At the PBE level, Na2MoO4 (Fd-3m) shows a lattice constant a of 9.216 Å, a density of 3.495 g/cm³, a mean distance to the nearest neighbour of 1.969 Å and a mean distance from Mo to its 4 nearest neighbours of 1.785 Å. As measured, it has a = 9.109 Å (298 K, time-of-flight neutron powder diffraction) and a density of 3.6 g/cm³ (cubic, H1_1 type).